We ran DFT-PBEsol on tetragonal Li₂O₇PbTa₂ (#139) and found that its formation energy is -2.5 eV/atom.
When rhombohedral CaMn₄O₈ (#166) (under biaxial strain of +1% in the (0001) plane, other dimensions fixed) is calculated with SevenNet-0 (machine-learned potential), the energy relative to the unstrained cell is 2.196 meV/atom and the mean in-plane stress, positive in tension is 2.566 GPa.
We ran DFT-PBEsol on trigonal Bi₂CrV (#164) and found that its volume is 22 Å³/atom.
When trigonal AlAs₃GaIn (#156) is calculated with DFT-PBEsol (remark: doubtful: the gap is so narrow that the bands may be crossed or inverted), the computed smallest direct gap is 0.107 eV.
When orthorhombic Ag₅Cl₂PS₄ (#38) is calculated with DFT-PBEsol, the volume is 21 Å³/atom. Experimentally, Ag5Cl2PS4 (Amm2) has a volume of 21.53 Å³/atom (diffraction).
We ran DFT-PBE on rhombohedral BiO₃Ru (#161) ((0001) biaxial strain, ε = -1.5%) and found that its density of states within about 0.2 eV of the Fermi level is 0.723 states/eV per atom, its energy relative to the unstrained cell is 5.006 meV/atom and its mean in-plane stress, positive in tension is -4.097 GPa.
We ran DFT-PBE on alpha-quartz silicon dioxide (#154) (under biaxial strain of +2.4% in the (0001) plane, other dimensions fixed) and found that its static dielectric constant is 5. In experiments on unstrained SiO2 (α-quartz, P3121), the static permittivity is 4.6 (single crystal).
When monoclinic H₂KLiTe₂ (#6) (ε_[001] = +0.8%, uniaxial) is calculated with DFT-PBE, the hole mass (harmonic mean over directions) is 0.820 m_e, the energy relative to the unstrained cell is 0.055 meV/atom and the uniaxial stress, positive in tension is 0.119 GPa.
When CdSSe4 (Pmn21) is calculated with r2SCAN+D3(BJ), the lattice constant a is 7.634 Å, the lattice constant b is 7.159 Å, the lattice constant c is 6.990 Å, the density is 4.002 g/cm³, the mean distance to the nearest neighbour is 2.349 Å and the shortest distance from Se to its first shell of neighbours is 2.135 Å.
When a sheet of NiO is calculated with DFT-r2SCAN, the density of states within about 0.4 eV of the Fermi level is 0.593 states/eV per atom, the spin polarisation near the Fermi level is -55.27 % and the largest spin moment on one atom is 1.162 μB.
We ran vdW-DF-cx on tetragonal stannic oxide (#87) (ε_[001] = +1.6%, uniaxial) (remark: doubtful) and found that its hole mass (harmonic mean over directions) is 7.369 m_e.
When orthorhombic Fe₃Mn₂Ni₇ (#47) is calculated with MACE-MPA-0 (machine-learned potential), the volume is 11 Å³/atom.
We ran revPBE on trigonal titania (#152) (remark: doubtful: this method may have relaxed the cell to another structure than the given one) and found that its computed band gap is 3.5 eV. As measured, TiO2 (phase not stated) has a band gap of 3.0 eV (298 K).
We ran DFT-PBE on Li2NdMnCu (P4/nmm) and found that its formation energy is 0.2 eV/atom.
We ran DFT-HSE06 on monoclinic AlN₄Sc₃ (#6) ((010) biaxial strain, ε = -2%) and found that its computed smallest direct gap is 2.693 eV.
When cubic BNi₂Ta₄ (#227) is calculated with DFT-PBE, the volume is 15 Å³/atom.
We ran DFT (LDA) on monoclinic GeSe₄Sn (#14) (ε_[010] = +1.6%, uniaxial) and found that its energy relative to the unstrained cell is 0.198 meV/atom and its uniaxial stress, positive in tension is 0.252 GPa.
When tetragonal BiGaO₆Pb₂ (#123) is calculated with DFT-PBEsol, the volume is 13 Å³/atom.
We ran PBE0 on monoclinic NaO₆YZr₂ (#8) (in the NaLaZr₂O₆ lattice) and found that its computed smallest direct gap is 6.069 eV.
When Zn5S4Se (I-4m2) is calculated with DFT (LDA), the hole mass (harmonic mean over directions) is 0.333 m_e.
When monoclinic MoPtSe₄ (#10) is calculated with rVV10, the mean distance from the Mo site to its 6 nearest neighbours is 2.591 Å.
We ran PBE+D3 on Si3N2O3 (Cmc21) and found that its electron effective mass is 0.59 m_e.
When demicheleite-(Cl) (bismuth sulfide chloride) (ε_[010] = +1%, uniaxial) is calculated with PET-MAD-S 1.6+D3(BJ) (machine-learned potential), the energy relative to the unstrained cell is 0.416 meV/atom and the uniaxial stress, positive in tension is 0.533 GPa.
When cubic cesium sodium yttrium chloride (#225) (external pressure of 0.5 GPa) is calculated with GLLB-SC (remark: doubtful), the hole mass (harmonic mean over directions) is 2.087 m_e.
When orthorhombic lanthanum tantalate is calculated with PBE0@PBE, the computed band gap is 6.0 eV.
We ran PBE0@PBE on rhombohedral HfS₈Sn₃ (#166) and found that its computed band gap is 2.2 eV.
When LiH (Fm-3m) (-1.5% uniaxial strain along [110]) is calculated with DFT-PBE, the density is 0.837 g/cm³, the mean distance to the nearest neighbour is 1.984 Å, the shortest distance from H to its first shell of neighbours is 1.984 Å, the longest distance from H to its first shell of neighbours is 2.003 Å and the mean transverse strain is 0.093 %. Experiment gives unstrained LiH (Fm-3m) a density of 0.78 g/cm³ (relative density).
We ran DFT-PBE on pyrite-type RuS2 (Pa-3) and found that its electron effective mass is 0.36 m_e.
We ran DFT-PBEsol on rhombohedral AsCdPSn (#160) (ε_[0001] = -1.6%, uniaxial) and found that its mean transverse strain is 0.442 %.
We ran DFT-PBE on monoclinic Pb₅S₄Se₂Sn (#12) and found that its shortest distance from Pb to its first shell of neighbours is 3.001 Å and its longest distance from Pb to its first shell of neighbours is 3.083 Å.
We ran MACE-MPA-0 (machine-learned potential) on ZrCoAs (F-43m) (remark: without LO-TO splitting) and found that its highest zone-center phonon is 244 cm-1.
We ran PET-OMat-S (machine-learned potential) on B2 MnPd and found that its formation energy is -0.2 eV/atom.